Calculated properties

Formula  Space group  Theory  Result  experiment
Co₅S₆  R3̄  r²SCAN  cell volume per atom 13.9 Å³ per atom  -
Bi₂In₂Ca  P6₃/mmc  PBE  density ρ 6.42 g/cm^3; energy above the convex hull of competing phases 23 meV/atom; atomisation energy per atom 2.62 eV/atom; density of states at the Fermi level 0.10 per eV per atom  -
kalsilite AlKSiO₄  P31c  HSE06  magnetic moment 0.00 μ_B/atom  -
FeNi₃Li₃O₈  C2/m  r²SCAN+U  density ρ 4.65 g/cm^3; energy above the convex hull of competing phases 36 meV/atom  -
Eu2GeS4  P21  r²SCAN  density ρ 4.87 g/cm^3; energy above the convex hull of competing phases -9 meV/atom; atomisation energy per atom 4.46 eV/atom  density 4.889 g/cm³ (α, monoclinic, 298 K, calculated from X-ray cell)
strontium iodide (SrI₂)  Pnma  vdW-DF3-opt2  ΔHf -1.74 eV/atom  SrI2 (Pbca): formation enthalpy -135.5 kcal/mol (298 K)
K₃YB₂O₆  Pnnm  r²SCAN  magnetic moment 0.00 μ_B/atom  -
SrB₂O₃F₂  P2₁  PBE  ΔHf -2.94 eV/atom  -
Ni3Mo2O8(SeO3)  P-1  r²SCAN+U  ΔHf -1.55 eV/atom  -
Li2MgHfO4  I-4m2  r²SCAN  ΔHf -2.98 eV/atom  -
La₄C₂TeCl₂  P3̄m1  r²SCAN+D4  magnetic moment 0.00 μ_B/atom  -
PtBaGe₂Sb  I4mm  r²SCAN  magnetic moment 0.00 μ_B/atom  -
LiSrScTe3  Cmcm  r²SCAN+rVV10  ΔHf -1.56 eV/atom  -
Rb2AgAlC6  Pmm2  r²SCAN  magnetic moment 0.00 μ_B/atom  -
ullmannite-type IrSbSe  P213  a Pourbaix diagram (r²SCAN+rVV10, with tabulated energies of ions and oxides)  worst-case fractional loss of atoms except O and H by dissolution or volatilisation at pH 7 for potentials from −0.7 to 0.7 V 33 %; volume ratio of oxygen-containing solid products to the parent phase at its least stable potential between −0.7 and 0.7 V at pH 7 0.0; maximum Pourbaix decomposition energy at pH 7 from −0.7 to 0.7 V 0.35 eV/atom  -
LaCsS₂  P6₃/mmc  r²SCAN+rVV10  ΔHf -2.20 eV/atom  -
SbAsF₈  P2₁/m  r²SCAN+D4  calculated electronic band gap 4.58 eV  -
Pt₄Ni₃Co  P4/mmm  r²SCAN  density ρ 15.97 g/cm^3; energy above the convex hull of competing phases 3 meV/atom; atomisation energy per atom 5.31 eV/atom; density of states at the Fermi level 0.93 per eV per atom  -
Hf2Ti2Ag3  I4/mmm  r²SCAN  modulus of rigidity (G) 48 GPa; elastic modulus (E) 127 GPa  -
Zn₃Li₆P₄S₁₆  P1  HSE06  calculated minimum direct band gap 3.75 eV  -
Mo₂VN₃  P6₃/mcm  r²SCAN  cell volume per atom 9.5 Å³ per atom  -
silver tetrafluoroaurate (AgAuF₄)  P4/mbm  rev-vdW-DF2  density ρ 6.99 g/cm^3; energy above the convex hull of competing phases 13 meV/atom  -
Pb2TiTeO6  P4mm  r²SCANh  calculated electronic band gap 3.55 eV  -
Rh₃MgH  Pm3̄m  r²SCAN  magnetic moment 0.00 μ_B/atom  -